Calculated properties

When rubidium sodium bromide (Rb₃NaBr₄) (Pm-3m) is calculated with WC (remark: doubtful: it includes the strain energy of another functional's geometry), the energy of mixing from NaBr and RbBr in the Fm-3m structure is 45.32 meV/atom.

We ran HSE06@PBE on gallium aluminum nitride (GaAl₃N₄) (I-42m) and found that its calculated smallest direct gap is 4.672 eV. Experimentally, Al0.75Ga0.25N (alloy, wurtzite, P63mc) has a band gap of 5.25 eV (film, 300 K, deep-UV photoluminescence).

When zinc(II) oxide (ZnO) (F-43m) (+2% biaxial strain in (001), no Poisson relaxation) is calculated with GGA-PBE, the hole mass (harmonic mean over directions) is 0.358 m_e. In experiments on unstrained ZnO (wurtzite, P63mc), the hole mass is 0.59 m_e (single value).

We ran PET-MAD-S 1.6 (machine-learned potential) on magnesium zinc telluride (MgZn₃Te₄) (I-42m) and found that its mean lattice thermal conductivity at 300 K is 16.82 W/(m K), its lattice thermal conductivity across the c axis at 300 K is 17.29 W/(m K), its lattice thermal conductivity along the c axis at 300 K is 15.89 W/(m K) and its mean lattice thermal conductivity at 300 K with a single isotope of each element is 17.50 W/(m K).

We ran PET-OMat-S (machine-learned potential) on tantalum hafnium carbide (Ta₃HfC₄) (P4/mmm) and found that its shear modulus (Hill average) is 187.0 GPa, its Young's modulus (Hill average) is 461.8 GPa, its elastic constant C11 is 529.2 GPa, its elastic constant C12 is 217.0 GPa, its elastic constant C13 is 122.7 GPa and its elastic constant C33 is 628.9 GPa.

We ran GGA-PBEsol on C (Fd-3m) and found that its volume is 5.6 Å³ per atom. Measurements on it find a volume of 5.67 Å³/atom (293 K, diffraction).

We ran GGA-PBEsol on antifluorite Mg2Ge (Fm-3m) and found that its longitudinal speed of sound in a polycrystal is 5.948 km/s, its transverse speed of sound in a polycrystal is 3.722 km/s and its elastic Debye temperature is 439.4 K. In experiments on it, the Debye temperature is 488 K.

When lead beryllium phosphide (PbBe₂P₂) (P-3m1) is calculated with optB88-vdW, the volume is 17.3 Å³ per atom.

When D022 vanadium trialuminide is calculated with GGA-PBEsol, the lattice constant a is 3.739 Å, the lattice constant c is 8.249 Å, the density is 3.797 g/cm³ and the mean distance to the nearest neighbour is 2.644 Å. Experiment gives VAl3 (I4/mmm) a = 3.78, c = 8.321 Å (D022).

We ran GGA-PBEsol on caesium peroxide (CsO) (P6₃/mmc) (remark: doubtful) and found that its hole mass (harmonic mean over directions) is 1.576 m_e.

We ran vdW-DF on vacancy-ordered double perovskite rubidium hexabromostannate(IV) and found that its volume is 35.7 Å³ per atom.

We ran PET-MAD-S 1.6 (machine-learned potential) on cesium tin arsenide (CsSnAs) (P6₃mc) and found that its lowest optical phonon at the zone centre (negative if imaginary) is 33.96 cm⁻¹.

We ran LDA on BaSr3N2Br2 (Pm) (remark: doubtful) and found that its mean electron mass is 0.57 electron masses.

When Na₄ClF₃ (Pm-3m) is calculated with HSE, the calculated band gap is 7.47 eV.

When B2 TiOs (Pm-3m) is calculated with PET-MAD-S 1.6 (machine-learned potential), the shear modulus (Hill average) is 97.55 GPa, the Young's modulus (Hill average) is 253.6 GPa, the elastic constant C11 is 403.8 GPa, the elastic constant C12 is 115.0 GPa, the elastic constant C44 is 74.67 GPa and the Poisson's ratio (Hill average) is 0.300.

We ran r²SCAN on GeSi₃ (Fmm2) (under uniaxial strain of +2% in the [100] direction) and found that its energy relative to the unstrained cell is 4.488 meV/atom and its uniaxial stress, positive in tension is 3.299 GPa.

When boron nitride (BN) (P-6m2) (-4.5% biaxial strain in (0001), no Poisson relaxation) is calculated with r²SCAN (remark: doubtful), the hole mass (harmonic mean over directions) is 0.883 m_e.

When magnesium cadmium telluride (MgCd₃Te₄) (P-43m) is calculated with PBE+D3, the hole mass (harmonic mean over directions) is 0.232 m_e.

We ran revTPSS on AlPN₂ (P-4m2) (fixed AlBN₂ cell) and found that its density of states within about 0.2 eV of the Fermi level is 0.335 states/eV per atom.

We ran r²SCAN on WNb₂CN₂ (P-6m2) and found that its elastic constant C33 is 681.6 GPa, its elastic constant C44 is 208.2 GPa, its Drude plasma energy (mean over directions) is 2.063 eV, its Drude plasma energy (in the basal plane) is 2.469 eV, its Drude plasma energy (along c) is 0.759 eV and its resistivity times mean free path, ρλ (mean over directions) is 33.36 10⁻¹⁶ Ω m².

We ran r²SCAN on TiGe3 (I4/mmm) and found that its energy of formation is 0.03 eV per atom.

We ran revPBE on tungsten titanium carbide (WTiC₂) (Pmm2) and found that its density of states within about 0.2 eV of the Fermi level is 0.819 states/eV per atom and its mean Fermi velocity is 2.662 10⁵ m/s.

We ran PET-OMAD-S (machine-learned potential) on half-Heusler NbRuSb (F-43m) and found that its shear modulus (Hill average) is 61.12 GPa, its Young's modulus (Hill average) is 163.5 GPa, its elastic constant C11 is 251.5 GPa, its elastic constant C12 is 125.4 GPa, its elastic constant C44 is 59.87 GPa and its Poisson's ratio (Hill average) is 0.337.

We ran GGA-PBE on hexagonal diamond Si (P63/mmc) (+3% biaxial strain in the (0001) plane, other dimensions held) and found that its energy relative to the unstrained cell is 24.63 meV/atom and its mean in-plane stress, positive in tension is 6.032 GPa.

We ran GGA-PBEsol on Cu3Au-type ScPt₃ and found that its electron-phonon coupling constant λ is 0.292 and its electrons' mean free path at 300 K is 9.187 nm.

We ran HSE on rock-salt calcium monotelluride (biaxially strained by -2% in the (111) plane) and found that its calculated band gap is 2.06 eV. In experiments on unstrained CaTe (Fm-3m), the optical gap is 4.1 eV.

We ran PET-MAD-S 1.6 (machine-learned potential) on strontium magnesium nitride (SrMg₂N₂) (P-3m1) (under uniaxial strain of +1.6% in the [11-20] direction) and found that its volume is 14.6 Å³ per atom.

We ran PBE+SOC on rock-salt hafnium monoboride (Fm-3m) and found that its density of states within about 0.2 eV of the Fermi level is 0.561 states/eV per atom and its mean Fermi velocity is 6.683 10⁵ m/s.

When CdMg2N2 (P-3m1) is calculated with r²SCAN, the mean electron mass is 0.13 electron masses.

When NbVCN (P3m1) is calculated with GGA-PBE, the density of states within about 0.2 eV of the Fermi level is 0.684 states/eV per atom and the mean Fermi velocity is 2.743 10⁵ m/s.

When IrPtAg2 (P4/mmm) is calculated with PET-OMat-S (machine-learned potential) (remark: without LO-TO splitting), the top optical phonon is 174 cm⁻¹.

When ZnAl2Se4 (Fd-3m) is calculated with LDA, the volume is 20.6 Å³ per atom. Experimentally, ZnAl2Se4 (I-4) has a volume of 23.58 Å³/atom (diffraction).